First-principles data

[PBE] Al2SnWO8 (Cm), +2.25% shear strain between [100] and [010]: energy relative to the unstrained cell = 1.084 meV/atom, shear stress = 1.274 GPa
[r²SCAN] glaserite-type K₃NaCr₂O₈, uniaxial strain ε = -2% along [0001]: calculated band gap = 3.11 eV
[r2SCAN+rVV10] PbZnSiSe₄ (I4̄): electron effective mass = 0.57 electron masses
[PET-MAD-S 1.6 (machine-learned potential)] Ni4Bi3Sb (P-6m2), +1.5% uniaxial strain along [1-100]: energy relative to the unstrained cell = 1.470 meV/atom, uniaxial stress, positive in tension = 1.689 GPa
[PBEsol] ordered RuGe₀.₇₅Sn₀.₂₅ (R3), +1.6% (0001) biaxial strain: volume = 15.1 Å³ per atom
[SevenNet-l3i5 (machine-learned potential)] GdGa₂AlO₆ (Cm): shear modulus (Hill average) = 51.67 GPa, Young's modulus (Hill average) = 136.3 GPa, Poisson's ratio (Hill average) = 0.319, longitudinal speed of sound in a polycrystal = 5.860 km/s, transverse speed of sound in a polycrystal = 3.022 km/s, elastic Debye temperature = 436.2 K
[PBEsol] ordered Sn₀.₅Ge₀.₅ (F222): longest distance from Sn to its first shell of neighbours = 3.039 Å
[PBEsol] inverse Heusler Mn₂CoSi (F4̄3m): density of states within about 0.2 eV of the Fermi level = 0.765 states/eV per atom, mean Fermi velocity = 1.345 10⁵ m/s, spin polarisation near the Fermi level = 98.60 %, largest spin moment on one atom = 2.501 μB
[PBE] Hg₂AsCl (R3m): formation energy = -0.18 eV per atom
[PBE] CdGeN2 (R3m), on the lattice of CdSiN2 (remark: doubtful): density of states within about 0.2 eV of the Fermi level = 0.080 states/eV per atom
[AM05] Si₈CGe₇ (C2): hole mass (harmonic mean over directions) = 0.209 m_e
[rev-vdW-DF2] VPbS₂ (P6₃/mmc), -2% (112̄0) biaxial strain: volume = 19.9 Å³ per atom
[PBEsol] CaC2-II (C2/c): energy relative to the R-3m structure = -49.98 meV/atom
[PBEsol] Y₃Ag₂HgMg₃ (Amm2): calculated band gap = 0.00 eV
[r²SCAN] Na₅LiS₆ (Amm2), -1.5% (001) biaxial strain: volume = 21.0 Å³ per atom
[LDA] tin(IV) sulfide, two-dimensional structure, +4.5% equibiaxial in-plane strain: ionization energy = 7.14 eV
[r²SCAN] Hf₃Ti₂Ga₃ (P6₃/mcm), +1.6% biaxial strain parallel to (0001), zero out-of-plane strain: largest spin moment on one atom = 0.573 μB
[PBE] metallic rhodium (Fm3̄m): elastic constant C44 = 185.3 GPa; vs lab value: C44 184 GPa (single crystal)
[PBEsol] HfSSe, two-dimensional structure, +1.6% uniaxial strain along the shortest lattice vector (remark: doubtful): electron effective mass = 0.35 electron masses
[r²SCAN] ZrSiC₂ (P6₃mc): hole mass (harmonic mean over directions) = 0.705 m_e
[PBE] InGaCdO₄ (R3m), at the lattice parameters of InGaZnO₄ (remark: doubtful): static dielectric constant = 10.6
[PBE+D3] chalcopyrite AgGaS2 (I-42d), +2% biaxial strain in the (001) plane: volume = 21.4 Å³ per atom; vs lab value: unstrained AgGaS2 (I-42d): volume 21.30 Å³/atom (diffraction)
[PET-OMAD-S (machine-learned potential)] HfZr₂CN₂ (P3m1): bulk modulus = 233 GPa
[r²SCAN] Zr₂TiVSi₄ (Pmm2): lattice constant a = 3.618 Å, lattice constant b = 7.427 Å, lattice constant c = 4.838 Å, density = 5.027 g/cm³, mean distance to the nearest neighbour = 2.569 Å
[PET-OMat-S (machine-learned potential)] LaAlPb (I41md): volume = 28.4 Å³ per atom
[PBEsol] Ti₃TaSi₈ (Cm), uniaxial strain ε = +1.2% along [010]: longest distance from Ta to its first shell of neighbours = 2.858 Å, mean transverse strain = -0.327 %
[PBEsol] BeMg₃O₄ (P3m1): density = 2.832 g/cm³, mean distance to the nearest neighbour = 1.840 Å, lattice constant a = 3.161 Å, lattice constant c = 9.891 Å, mean distance from the Mg site to its 4 nearest neighbours = 1.945 Å
[HSEsol] KH₂N (P4₂/ncm): calculated band gap = 3.86 eV
[PBE] La2YTaO7 (Cmmm): formation energy = -3.33 eV per atom
[r²SCAN] CdSnSi₂O₆ (C2/c), -1.2% (001) biaxial strain: volume = 12.6 Å³ per atom
[PBEsol] Y₂InGaO₆ (P6̄m2), +1% biaxial strain parallel to (101̄0), zero out-of-plane strain: electron effective mass = 0.37 electron masses
[PBEsol] C40 CrSi2 (P6222), +3% uniaxial strain along [0001]: mean transverse strain = -0.619 %